Computed values

Crystal & Space group & System & experiment & Functional & Result \\
\hline
CsCl-type UAs & - & Si$_{\mathrm{As}}$ defect, 1 of 16 replaced & - & GGA-PBEsol & unit-cell edge length a 3.446 angstrom; average distance from the dopant site to its 8 nearest neighbors 2.960 angstrom; ΔV$_{atom}$/V$_{atom}$ -0.366 % \\
3R-LaCuO$_{2}$ & - & - & a = 3.83, c = 17.1 Å (diffraction) & r²SCAN & unit-cell edge length a 3.853 angstrom; c-axis lattice parameter 16.89 angstrom \\
triclinic CsCl$_{2}$ & P$\bar{1}$ & - & - & GGA-PBEsol & unit-cell edge length a 4.707 angstrom; b-axis length 4.707 angstrom; c-axis lattice parameter 10.72 angstrom \\
tetragonal Ba$_{2}$PtZn$_{3}$Ga$_{4}$ & P$\bar{4}$m2 & Ni$_{\mathrm{Pt}}$ defect, 1 of 4 replaced & - & r²SCAN & unit-cell edge length a 4.487 angstrom; c-axis lattice parameter 10.75 angstrom; average distance from the dopant site to its 4 nearest neighbors 2.479 angstrom; ΔV$_{atom}$/V$_{atom}$ -0.583 % \\